At the BEEF-vdW level, Zr substituting for Hf (Zr_Hf) (11-fold site) in Hf6CoP2 [P31m] (1/36 substitution) shows a DOS within ~0.4 eV of EF of 0.723 states/eV per atom.

At the r²SCAN level, Ti4TaRu3Al2 [P4mm] shows a DOS within ~0.2 eV of EF of 0.929 states/eV per atom.

At the HSEsol level, Sc4AsTe3(100) [I4/mmm] (d_slab = 14.2 Å) (remark: doubtful: it includes the strain energy of another functional's geometry) shows a γ_surf of 0.5 J/m2.

According to HSE06, Sc substituting for Ba (Sc_Ba) in ordered Ba0.5Ca0.5O [Pnma] (1/8 substitution) has a computed maximum gap around the Fermi energy of 3.539 eV, a computed energy gap between occupied and unoccupied states of 0.527 eV, a total magnetic moment per cell of 1 μB and a largest atomic spin magnetic moment of 0.062 μB.

At the AK13 level, NaAgGa2Te4 [I-4] shows an electron effective mass m* of 0.26 mₑ.

In the lab, MgO (Fm-3m) shows a volume of 9.28 Å³/atom (77 K, diffraction). At the SevenNet-l3i5 (machine-learned potential) level, periclase (MgO) shows a V/N of 10 Å3/atom.

At the HSE06 level, Te substituting for Ge in GeCu2O4 [Fddd] (1 in 4) (remark: not the ground state) shows a DOS within ~0.4 eV of EF of 0.000 states/eV per atom, a total magnetic moment per cell of 8 μB and a largest atomic spin magnetic moment of 0.772 μB.

At the r2SCAN-L level, Hg substituting for Al (Hg_Al) in VAl12 [Im-3] (1/24 substitution) shows a DOS within ~0.4 eV of EF of 0.528 states/eV per atom.

At the HSE06 level, Na substituting for Sr (next to 6 Au and 12 Pd) in Sr2Pd5Au5 [Pmmm] (1 in 4) (remark: doubtful: it includes the strain energy of another functional's geometry) shows a ΔE_sub of 2.4 eV.

At the PBEsol level, a (001) film of SrNi2In2 (thickness: approx. 10 Å, indexing: ordered cell, substitution: Sn for outermost In) (remark: doubtful) shows a DOS within ~0.2 eV of EF of 0.696 states/eV per atom.

At the PBEsol level, CoPTe(010) [Pca21] (d_slab = 17.4 Å) shows a γ_surf of 0.8 J/m2.

According to r2SCAN+rVV10, Hg substituting for In (Hg_In) (4-fold site) in ordered In1.5Al0.5Se3 [Cm] (1/12 substitution) (remark: doubtful: it includes the strain energy of another functional's geometry) has a ΔE_sub of 2.0 eV.

At the TM level, MgCd4S3Te2 [I-4m2] (remark: doubtful: it includes the strain energy of another functional's geometry) shows an E_form of -0.6 eV/atom.

According to r²SCAN, Zr2Pd2Ag2InAl [P-4m2] has an a-axis lattice constant of 4.616 Å and a cell length c of 6.698 Å.

According to SOGGA, RbKGa2H2 [Cm] has a computed energy gap of 0.0 eV.

According to PBEsol, La2Cu6P3(10-10) [P-62m] (d_slab = 18.5 Å) has a DOS within ~0.2 eV of EF of 0.389 states/eV per atom.

At the EAM (force field) level, Ti2TaMoCo12 [Fmm2] shows a V/N of 12 Å3/atom.

According to vdW-DF2, La6RhZn2 [P-62m] has a DOS within ~0.4 eV of EF of 1.313 states/eV per atom.

At the vdW-DF3-opt2 level, a neutral Ir-on-Zn antisite (site 3 of 4) in IrCuZn6 [Pmm2] (32-atom cell) shows a DOS within ~0.4 eV of EF of 0.345 states/eV per atom.

According to HISS, ScCu2Zn10 [P-1] has a DOS within ~0.4 eV of EF of 0.279 states/eV per atom.

At the r²SCAN level, Mg2GeS2Te [Cm] shows a computed energy gap of 0.9 eV.

At the HSEsol level, Zr3N(11-20) [R-3c] (d_slab = 14.0 Å) shows a DOS within ~0.2 eV of EF of 0.575 states/eV per atom.

At the HSE03 level, Co substituting for Cu (Co_Cu) in AgCuIn4 [Fmmm] (1/4 substitution) shows a DOS within ~0.4 eV of EF of 0.377 states/eV per atom.

At the HSE06 level, a neutral In-on-Ga antisite defect (In_Ga) in Sc2InGaN4 [R3m] (32-atom cell, chemical potentials of the pure elements) (remark: doubtful: it includes the strain energy of another functional's geometry) shows an E_form of 0.8 eV.

According to HSE03, NiSiP2(11-20) [P3m1] (d_slab = 5.2 Å) (remark: doubtful: it includes the strain energy of another functional's geometry) has a γ_surf of 0.9 J/m2.

According to AM05, Al substituting for Ge (Al_Ge) (next to 2 Ge and 6 Sc) in ScGe2 [Cmcm] (1/36 substitution) has a DOS within ~0.4 eV of EF of 0.425 states/eV per atom.

According to PBEsol, a neutral Sc-site vacancy (V_Sc) (5-fold site) in Sc8P3Te3S [R-3m] (simulation box of 30 atoms) has a DOS within ~0.4 eV of EF of 0.530 states/eV per atom.

At the LDA level, a neutral Al-on-S antisite (2-fold site) in Al2S3 [I41md] (40-atom cell, S-rich) (remark: doubtful: it includes the strain energy of another functional's geometry) shows an E_form of 7.2 eV.

At the r2SCAN+SOC level, Au3Cu [P63/mmc] shows a DOS within ~0.2 eV of EF of 0.298 states/eV per atom.

According to PBEsol, a (110) film of TiNbMnRu (about 9 Å thick, with Re for the outermost Mn) has a DOS within ~0.2 eV of EF of 0.812 states/eV per atom.

According to HSE03, Pb3SeTe2 [Pmmn] has a computed energy gap of 0.9 eV.

According to PBEsol, a neutral Pb-on-Ca antisite defect (Pb_Ca) in Sr2CaPbS4 [P2/m] (32-atom cell, chemical potentials of the pure elements) has an E_form of 3.3 eV.